Computed values

GGA-PBE predicts that the rhombohedral Sn₂NiPtZr₂ (11-20) surface (R3m) (8.9 Å film) has a calculated energy gap of 0.00 eV.
GGA-PBE gives a (110)-oriented surface of cubic Mg₂Pb (magnesium plumbide) (Fm-3m) (4.9 Å film) a calculated energy gap of 0.26 eV.
PBE+D3(BJ) predicts that a sheet of β-GaS (P63/mmc) (2 layers) has a calculated energy gap of 2.10 eV. When GaS (hexagonal layered, P63/mmc) is measured, the optical gap is 3.02 eV (few layers, film, 2 layers, UV-visible absorption spectroscopy).
HSE06@PBE predicts that θ-alumina has a calculated energy gap of 6.18 eV. In experiments on Al2O3 (C2/m), the band gap is 7.4 eV (θ).
GGA-PBE gives cubic HgMg₃Li₄ (Im-3m) a calculated energy gap of 0.00 eV.
TPSS predicts that cubic Cu₈O₂SeS (F-43m) has a calculated energy gap of 1.27 eV.
HSE03 predicts that the chalcopyrite copper indium sulfide (110) surface (3.9 Å film) has a calculated energy gap of 2.25 eV. In the lab, bulk CuInS2 (chalcopyrite, I-42d) shows a band gap of 1.54 eV.
revPBE+D3(BJ) gives Cs6OCl4 (R-3c) a calculated energy gap of 2.53 eV.
GGA-PBE gives the orthorhombic NiPtW (010) surface (Imm2) (7.5 Å film) a calculated energy gap of 0.00 eV.
PBE+D3(BJ) predicts that a freestanding sheet of 1T-titanium diselenide (P-3m1) (5 layers) has a calculated energy gap of 0.00 eV. In experiments on TiSe2 (normal phase, 3 trilayers, P-3m1), the band gap is 0.04 eV (few layers, film, 3 layers, 300 K, ARPES lineshape fitting).
HSE predicts that a freestanding sheet of monoclinic Bi₄S₃Te₃ (C2/m) (2 layers) has a calculated energy gap of 0.44 eV. Measurements on bulk Bi2Te1.5S1.5 (alloy, R-3m) find a band gap of 0.2 eV (ARPES at 10-80 K).
AM05 gives Heusler SnFe₂Ti (Fm-3m) a calculated energy gap of 0.00 eV.
GW (G₀W₀@PBE) predicts that 3C-SiC (F-43m) has a calculated energy gap of 2.24 eV. When SiC (F-43m) is measured, the band gap is 2.3 eV (β, sphalerite, 298 K).
GGA-PBE predicts that the tetragonal ScYN₂ (110) surface (P4/mmm) (11.8 Å film) (remark: doubtful: the gap is so narrow that the bands may be crossed or inverted) has a calculated energy gap of 0.10 eV.
GGA-PBEsol gives Cd3ZnS2Te2 (Cmm2) a calculated energy gap of 0.48 eV.
GGA-PBEsol gives monoclinic Cd₅PbSe₃S₂Te (Cm) a calculated energy gap of 0.65 eV.